Bi₅Se₈ in #216 by HSE06 (remark: doubtful: the average over energy may be far from the value at the Fermi level itself, and can even change the other way) => density of states within about 0.4 eV of the Fermi level 0.225 states/eV per atom
Ga₅CoRh₄ in #123 by PBEsol => volume 13 Å³/atom
WRuCu2Al6 in Amm2, (010) surface, 4.3 Å film by HISS+SOC (remark: doubtful: it includes the strain energy of another functional's geometry) => surface energy 1.5 J/m2
Sn3GeSe4 in P2/c, (010) surface, 16.6 Å film by PBEsol => calculated smallest direct gap 0.322 eV
(001)-oriented TiZrN surface in #12, 4.9 Å film by r2SCAN => calculated band gap 0.0 eV
Ta₅C₂N₃ in #8, Ta-site Nb (site 5 of 5), 1 in 15 by r2SCAN => lattice constant a 7.713 Å, lattice constant b 2.982 Å, lattice constant c 10.04 Å, mean distance from the doped site to its 6 nearest neighbours 2.258 Å, change in volume per atom 0.057 %
AlB2-type YB2 in P6/mmm, Ca substituting for Y, 1 in 8 by PBEsol => density of states within about 0.4 eV of the Fermi level 0.348 states/eV per atom
Rh₃IrY₂Ge₄ in #115, neutral Ir self-interstitial, 30-atom cell by r2SCAN => largest shift of a host atom 0.455 Å
Sn₃Zr₂S₃Se₇ in #8, neutral vacancy on the S sublattice (next to 1 Sn and 2 Zr), 30-atom cell, from the pure elements by rVV10 => defect formation energy 1.9 eV
Te in #221 by OFR2 => volume 31 Å³/atom; vs expt.: Te (P3121): volume = 33.99 Å³/atom (diffraction)
Cu₁₆RuCo in #12 by PBEsol => energy of formation 0.1 eV/atom
SnAu₂Y₂ in #136, neutral vacancy on the Y sublattice (site 2 of 2), 40-atom cell, from the pure elements by PBEsol (remark: doubtful: this method may have relaxed the cell to another structure than the given one) => defect formation energy 3.2 eV